DFT results

When rock-salt SrS in Fm-3m is calculated with PBE0@PBE, the computed band gap is 4.3 eV. Experiment gives it a band gap of 4.3 eV (face-centred cubic). When lanthanum copper oxysulfide (LaCuOS) in P-6m2, #187 is calculated with HSE06, the computed band gap is 1.3 eV. Experimentally, LaCuOS (tetragonal layered LaCuOS-type, P4/nmm) has a band gap of 3.14 eV (powder, optical absorption edge). We ran PBE0@PBE on SnGe2Si21 in Cm, #8 and found that its computed band gap is 1.6 eV. When a sheet of MgZnCl4 in C2/m (2 layers) is calculated with LDA, the computed band gap is 4.2 eV. We ran PBEsol on GaAl2In3P3As3 in Cm, #8 and found that its computed band gap is 0.5 eV. When Ca6As2I3Br3 in P-4m2, #115 is calculated with PBEsol, the computed band gap is 1.3 eV. We ran r2SCAN on a (010)-oriented surface of Nb2Se3 in P2_1/m, #11 (thickness t = 5.2 Å) and found that its computed band gap is 0.4 eV. As measured, bulk Nb2Se3 (P21/m) has a band gap of 0 eV (a metal, no gap). We ran WC on B6AsP2Sb3 in P31m, #157 and found that its computed band gap is 0.2 eV. We ran r2SCAN on a (110) film of IrCoAl2 (about 8 Å thick, with Ni for the outermost Al) and found that its computed band gap is 0.0 eV. We ran PBE on a (110)-oriented surface of AlCo3Fe2 in P4/mmm, #123 (thickness t = 6.1 Å) and found that its computed band gap is 0.0 eV. When PbSnSi3Ge5 in Cm, #8 is calculated with LAK (remark: doubtful: the gap is so narrow that the bands may be crossed or inverted), the computed band gap is 0.1 eV. We ran PBE on HfZrTi2Si8 in Cm and found that its computed band gap is 0.0 eV. We ran PBE on the (11-20) surface of HfTiC2 in R-3m (9.6 Å film) and found that its computed band gap is 0.0 eV. When TiHf2ZrO8 in C222, #21 is calculated with HSE06, the computed band gap is 4.5 eV. When a sheet of WMoTe4 in Pmn21 (1 layer) is calculated with rVV10, the computed band gap is 0.0 eV. We ran HSE06 on a (10-10)-oriented surface of wurtzite mercuric sulfide in P6_3mc, #186 (thickness t = 14.4 Å) and found that its computed band gap is 0.9 eV. In experiments on bulk HgS (phase not stated), the band gap is 2.0 eV (pigment vermilion). We ran HSE06 on lead monoxide (PbO) in P4/nmm, #129 and found that its computed band gap is 2.0 eV. In the lab, PbO (P4/nmm) shows a band gap of 1.96 eV (α, direct). When InScN2 in Pmm2, #25 is calculated with GW (G0W0@PBE), the computed band gap is 2.2 eV. We ran PBEsol on Mg2ZnSiO5 in Cmme and found that its computed band gap is 2.3 eV. We ran r2SCAN on NbWO4 in P-42_1m, #113 and found that its computed band gap is 0.0 eV. We ran PBE on a (001)-oriented surface of open-framework silicon (Si24) in Cmcm, #63 (H-terminated 19.0 Å slab) and found that its computed band gap is 0.5 eV. When bulk Si (open-framework Si24, Cmcm) is measured, the band gap is 1.3 eV (quasidirect). We ran HSE06 on a (11-20)-oriented surface of CuAgCl2 in P3m1, #156 (thickness t = 3.9 Å) and found that its computed band gap is 3.0 eV. When GeAsSe in Pnna, #52 is calculated with HSEsol, the computed band gap is 1.9 eV. We ran PBEsol+D3(BJ) on Cd8S4TeSe3 in P3m1, #156 and found that its computed band gap is 0.4 eV.